{"compound": "Co2LaGe2", "space_group": "I4/mmm", "method": "DFT (r2SCAN)", "volume [Å³ per atom]": 17.0}
{"compound": "Y4P3Bi", "space_group": "Pm-3m", "method": "MS2", "volume [Å³ per atom]": 24.8}
{"compound": "C", "space_group": "C2/m", "method": "GFN1-xTB (tight binding)", "volume [Å³ per atom]": 6.0, "measured": "C (Fd-3m): volume 5.67 Å³/atom (293 K, diffraction)"}
{"compound": "rhenium hexachloride", "space_group": "P-31m", "method": "rev-vdW-DF2", "volume [Å³ per atom]": 23.7}
{"compound": "V4W", "space_group": "I4/m", "system": "+1% biaxial strain in the (001) plane", "method": "DFT (PBEsol)", "volume [Å³ per atom]": 13.7}
{"compound": "BaPt2B2", "space_group": "I4/mmm", "method": "PET-OMat-S (machine-learned potential)", "volume [Å³ per atom]": 18.2}
{"compound": "L12 TiAl3", "space_group": "Pm-3m", "system": "-3% uniaxial strain along [110]", "method": "revTPSS", "volume [Å³ per atom]": 15.1}
{"compound": "bromine", "space_group": "Cmce", "method": "rev-vdW-DF2", "volume [Å³ per atom]": 30.8, "measured": "volume 32.57 Å³/atom (123 K, diffraction)"}
{"compound": "AgRe2", "space_group": "Fmmm", "method": "r2SCAN+rVV10", "volume [Å³ per atom]": 15.7}
{"compound": "Ru3YSi2", "space_group": "P6/mmm", "system": "-1% biaxial strain in the (10-10) plane", "method": "DFT (PBEsol)", "volume [Å³ per atom]": 15.6}
{"compound": "BiZnBaH", "space_group": "P3m1", "method": "DFT (PBEsol)", "volume [Å³ per atom]": 23.6}
{"compound": "Pb5SnTe6", "space_group": "C2/m", "method": "hybrid DFT (HSE06)", "volume [Å³ per atom]": 34.2}
{"compound": "C7H13Cl2N", "space_group": "P212121", "system": "at 1 GPa", "method": "r2SCAN+D3(BJ)", "volume [Å³ per atom]": 8.6, "measured": "C7H13Cl2N (P212121) at ambient pressure: volume 9.96 Å³/atom (293 K, diffraction)"}
{"compound": "MgTiPd4", "space_group": "Cmmm", "method": "DFT (LDA)", "volume [Å³ per atom]": 14.6}
{"compound": "Ru2Sr3S7", "space_group": "I4/mmm", "method": "DFT (PBEsol)", "volume [Å³ per atom]": 20.7}
{"compound": "HgTlSbBr6", "space_group": "P312", "method": "vdW-DF3-opt2", "volume [Å³ per atom]": 35.3}
{"compound": "Heusler FeCo2Ge", "space_group": "Fm-3m", "method": "mBEEF", "volume [Å³ per atom]": 11.5}
{"compound": "In5As2Sb3", "space_group": "Imm2", "method": "DFT (r2SCAN)", "volume [Å³ per atom]": 32.4}
{"compound": "Pd6AuCu", "space_group": "P4/mmm", "system": "+2.4% uniaxial strain along [001]", "method": "hybrid DFT (HSE06)", "volume [Å³ per atom]": 15.0}
{"compound": "PdUSb2", "space_group": "P4/nmm", "method": "MS0", "remark": "not the ground state", "volume [Å³ per atom]": 22.2}
{"compound": "Cs2TlAlCl6", "space_group": "Fm-3m", "method": "DFT (r2SCAN)", "volume [Å³ per atom]": 31.1}
{"compound": "PrCsS2", "space_group": "R-3m", "method": "BEEF-vdW", "volume [Å³ per atom]": 32.4}
{"compound": "CaIrO3-type magnesium metagermanate", "system": "+1% biaxial strain in the (001) plane", "method": "PET-OMAD-S (machine-learned potential)", "volume [Å³ per atom]": 9.3, "measured": "unstrained MgGeO3 (C2/c): volume 10.88 Å³/atom (293 K, diffraction)"}
{"compound": "IrW3", "space_group": "Pm-3n", "method": "MACE-MPA-0 (machine-learned potential)", "volume [Å³ per atom]": 15.3}
{"compound": "silicon diselenide", "space_group": "P-3m1", "method": "PET-MAD-S 1.6+D3(BJ) (machine-learned potential)", "volume [Å³ per atom]": 21.3, "measured": "SiSe2 (Ibam): volume 28.28 Å³/atom (diffraction)"}
{"compound": "Bi2In3AgAu3", "space_group": "C2221", "method": "DFT (r2SCAN)", "volume [Å³ per atom]": 25.1}
{"compound": "Y3Ru2In", "space_group": "P4/mmm", "system": "+2% uniaxial strain along [100]", "method": "hybrid DFT (HSE06)", "volume [Å³ per atom]": 22.0}
{"compound": "WSSe", "space_group": "P3m1", "system": "P3m1 order with 20% unlike pairs", "method": "HSE06+D3", "volume [Å³ per atom]": 19.1}
{"compound": "C4N5Se3", "space_group": "P-1", "system": "at 4.5 GPa", "method": "HSE06+D3(BJ)", "volume [Å³ per atom]": 12.3}
{"compound": "Ga3CuPd4La2", "space_group": "P-4m2", "method": "DFT (r2SCAN)", "volume [Å³ per atom]": 19.3}
{"compound": "GaMg2SbN4", "space_group": "Pmn21", "method": "DFT (PBEsol)", "volume [Å³ per atom]": 12.9}
{"compound": "C6H4ClN3", "space_group": "P-1", "system": "at 1.5 GPa", "method": "PET-OMAD-S+D3(BJ) (machine-learned potential)", "volume [Å³ per atom]": 9.3, "measured": "C6H4ClN3 (P-1) at ambient pressure: volume 10.63 Å³/atom (100 K, diffraction)"}